First-principles data

Au₅Ni intermetallic (space group P4/mmm, No. 123)
functional: LDA
atomic volume: 16 Å^3/atom

ordered AlP₀.₇₅As₀.₂₅ (space group P4̄m2, No. 115), biaxially strained by -1% in the (001) plane
functional: MACE-MPA-0 (machine-learned potential)
atomic volume: 21 Å^3/atom

W4Se5Te3 (space group P3m1), +2% uniaxial strain along [1-100]
functional: rVV10
atomic volume: 24 Å^3/atom

ordered Mg₀.₇₅Zn₀.₂₅O (space group Pmm2, No. 25), biaxially strained by +1.5% in the (001) plane
functional: WC
atomic volume: 11 Å^3/atom

HgZnS2 (space group R3m)
functional: r²SCAN
atomic volume: 23 Å^3/atom

In₄Al₂NP₅ (space group Pm, No. 6)
functional: rev-vdW-DF2
atomic volume: 23 Å^3/atom

PtGeSe (space group Pca2₁, No. 29)
functional: GGA-PBEsol
atomic volume: 18 Å^3/atom
observed: volume 18.24 Å³/atom (diffraction)

BiTaSe4 (space group I41/a)
functional: HISS+SOC
atomic volume: 27 Å^3/atom